{"compound": "BiSn2Ga2Zn2Sb5", "space_group": "#5", "method": "hybrid DFT (HSE06)", "volume [Å³/atom]": 31.4}
{"compound": "ZnCd3Se3Te", "space_group": "#6", "system": "-2.4% equibiaxial strain in (010)", "method": "Stillinger-Weber (force field)", "volume [Å³/atom]": 27.1}
{"compound": "SnCdNa2Cl6", "space_group": "#146", "method": "vdW-DF2", "volume [Å³/atom]": 27.7}
{"compound": "coesite (silicon(IV) oxide)", "system": "-1% equibiaxial strain in (010)", "method": "PET-OMat-S+D3(BJ) (machine-learned potential)", "volume [Å³/atom]": 11.4, "measured": "unstrained SiO2 (C2/c): volume = 12.71 Å³/atom (diffraction)"}
{"compound": "Rb2TeBr5Cl", "space_group": "I4", "method": "SevenNet-l3i5 (machine-learned potential)", "volume [Å³/atom]": 37.6}
{"compound": "KRb3SeSO6", "space_group": "P3m1", "method": "r²SCAN+D3(BJ)", "volume [Å³/atom]": 19.6}
{"compound": "PtV5", "space_group": "#65", "method": "DFT (r2SCAN)", "volume [Å³/atom]": 13.5}
{"compound": "ScLaSe2", "space_group": "#123", "method": "DFT-PBEsol", "volume [Å³/atom]": 24.1}